DFT results

hybrid DFT (HSE06) run on bixbyite Y2O3, H interstitial defect finished: net spin moment (charge +1) = 0 μB, net spin moment (charge -1) = 0 μB
r2SCAN+rVV10 run on C28H24CoN4O10 [P-1, No. 2] finished: net magnetic moment = 0.0 μB per atom
DFT (r2SCAN) run on MoSi2-type PdTi2 [I4/mmm, No. 139] finished: volume = 16 Å³ per atom [experiment: volume 16.00 Å³/atom (diffraction)]
r2SCAN+rVV10 run on GaCuTe2(01-12) [R3m, No. 160], outermost layer Te, subsurface Te and Ga finished: work function = 5.5 eV
hybrid DFT (HSE06) run on sapphire (Al2O3), Zn incorporated on the Al sublattice paired with Zr incorporated on the Al sublattice finished: net spin moment (charge +2) = 2 μB, net spin moment (charge +1) = 1 μB, net spin moment (charge 0) = 0 μB, net spin moment (charge -1) = 1 μB
r2SCAN with HSE06 band edges run on CuBSeS [Cc, No. 9], missing B atom finished: unpaired electrons (charge 0) = 1, unpaired electrons (charge -1) = 0.00, unpaired electrons (charge -2) = 1, unpaired electrons (charge -3) = 0.00
r2SCAN with HSE06 band edges run on ZrMg4N4 [P-1, No. 2], Zr-on-Mg antisite defect, 2i site at (0.24, 0.55, 0.93), under the growth conditions most favorable for the defect (remark: further charges may be stable) finished: formation energy with Fermi level at valence band top (charge +2) = -3.17 eV, formation energy with Fermi level at valence band top (charge +1) = -0.87 eV, formation energy with Fermi level at valence band top (charge 0) = 1.51 eV
DFT (r2SCAN) run on K2NiF4-type RuSr2O4, Si as a dilute alloying solute (remark: it replaces Ru) finished: heat of solution at saturation = 1.81 eV, change of volume = -10.6 Å³ per solute atom
r2SCAN+U+rVV10 run on CoO2 [C2/m, No. 12] finished: exfoliation energy = 22.7 meV/Å², exfoliation energy = 51 meV/atom, layer ionisation energy = 8.69 eV, layer electron affinity = 7.14 eV
hybrid DFT (HSE06) run on Nb3AgO8(110) [Ibam, No. 72], outermost layer 3 O, subsurface Ag2Nb2, from the bulk band edges finished: electron affinity = 3.8 eV
DFT (r2SCAN) run on InP, v_In-mediated B_In diffusion, triply negative finished: migration barrier (in all three dimensions) = 2.71 eV, top of the highest hop in which the guest moves = 2.71 eV
r2SCAN with HSE06 band edges run on Cs4Mg3H10 [Cmce], Tb on Mg's site, site 8f at 0 0.12 0.84, in equilibrium with the phases into which the crystal would decompose finished: formation energy with Fermi level at valence band top (charge +1) = -1.42 eV, formation energy with Fermi level at valence band top (charge 0) = 1.58 eV, formation energy with Fermi level at valence band top (charge -1) = 5.65 eV, formation energy with Fermi level at valence band top (charge -2) = 10.32 eV
r2SCAN+rVV10 with HSE06 band edges run on HgCd3Se4 [Pmn21], F on Se's site, site 4b at 0.25 0.67 0.63, in the growth that favours it most finished: formation energy with Fermi level at valence band top (charge +1) = 0.17 eV, formation energy with Fermi level at valence band top (charge 0) = 1.30 eV, formation energy with Fermi level at valence band top (charge -1) = 2.44 eV
DFT (r2SCAN) run on PdMg11Y(001) [C2/m, No. 12], outermost layer half a plane of MgPd, subsurface 2 Mg finished: work function = 3.5 eV
hybrid DFT (HSE06) run on AlAuTe2 [P42/m, No. 84], H interstitial defect (remark: further charges may be stable) finished: transition level above valence band (+1/-1) = 1.28 eV, transition level below conduction band (+1/-1) = 1.14 eV
r2SCAN with HSE06 band edges run on perovskite GaYO3 [Pnma, No. 62], Si incorporated on the Ga sublattice, in the growth regime where the defect forms most readily finished: formation energy with Fermi level at valence band top (charge +1) = -2.53 eV, formation energy with Fermi level at valence band top (charge 0) = 3.27 eV
DFT (r2SCAN) run on Zr6Li6HCl18 [P1, No. 1], neutral missing Cl atom, Wyckoff 1a, (x, y, z) = (0.03, 0.75, 0.88), Cl-rich chemical potentials finished: formation energy = 3.5 eV
r2SCAN+rVV10 run on HoSmS2Br2 [Pmm2, No. 25] (remark: 4f levels left out) finished: exfoliation energy = 13.3 meV/Å², exfoliation energy = 49 meV/atom, layer step in vacuum level = 0.03 eV, layer thickness between outermost nuclei = 6.28 Å, layer spacing in the crystal = 8.01 Å
DFT (r2SCAN) run on Ga10NiCe2(107) [I4/mmm, No. 139], outermost layer Ga, subsurface 2 Ga finished: work function = 4.3 eV
DFT (r2SCAN) run on Sc3ZnN [Pm-3m], Sc and Zn on each other's sites, charge: 0 finished: energy to exchange two nearby atoms = 4.38 eV
r2SCAN+rVV10 run on Pb0.733Cr0.267Te [Fm-3m, No. 225], randomly mixed alloy finished: formation energy = -0.4 eV per atom
DFT (r2SCAN) run on CuAu-type InMg(100), outermost layer half a plane of In, subsurface Mg finished: tensile surface stress averaged over directions = 0.7 N/m
r2SCAN with HSE06 band edges run on Hf2N2Se [P63/mmc, No. 194], S incorporated on the N sublattice, in the growth regime where the defect forms most readily finished: formation energy with Fermi level at valence band top (charge +1) = 0.76 eV, formation energy with Fermi level at valence band top (charge 0) = 2.21 eV
DFT (r2SCAN) run on Al4GeS4 [Pa-3], neutral Ge vacancy, Ge-rich finished: formation energy = 4.5 eV
DD-RSH-CAM run on BaGeF6 [R-3m], F vacancy finished: transition level above valence band (+1/0) = 8.74 eV, transition level below conduction band (+1/0) = 4.15 eV, transition level above valence band (0/-1) = 8.96 eV, transition level below conduction band (0/-1) = 3.93 eV
hybrid DFT (HSE06) run on GaP, S incorporated on the P sublattice paired with Te incorporated on the P sublattice (remark: the host may rearrange around S_P–Te_P(0)) finished: net spin moment (charge 0) = 0 μB
hybrid DFT (HSE06) run on Si, Ge at a substitutional site paired with a Li interstitial defect (remark: shallow levels aren't counted) finished: only stable charge = 1 e
DFT (r2SCAN) run on Ca3GeN3 [R-3, No. 148] finished: energy above hull = 0.0 meV/atom, cohesive energy = 4.49 eV/atom, density = 3.45 g/cm³
DFT (r2SCAN) run on Lu2CuS2O14Te2(010) [P-1, No. 2], outermost layer O, subsurface 2 O finished: outer atoms move out from slab middle (O) = -0.02 Å
r2SCAN+U run on Co4Cu3CaO12 [Im-3, No. 204], Co–Cu antisite pair, charge: 0 finished: energy to exchange two nearby atoms = 0.48 eV
r2SCAN+U run on YV0.875Al0.125O3 [Pnma], random alloy finished: formation energy = -3.3 eV per atom
r2SCAN with HSE06 band edges run on YRbO2 [R-3m, No. 166], missing O atom (remark: further charges may be stable) finished: emission width at 300 K (hole capture at charge +1) = 0.55 eV